Computed values

Q: What does PET-OMat-S (machine-learned potential) give for monoclinic RbP$_2$BiSe$_6$ (space group P2$_1$, No. 4)?
A: The lowest Γ-point phonon frequency excluding acoustic modes (imaginary reported as negative) is 22.73 cm^-1.

Task: estimate the r²SCAN result for cubic K2SnCl6 (space group Fm-3m).
Answer: atomic volume 28 Å^3/atom
As measured, it has a volume of 27.45 Å³/atom (diffraction).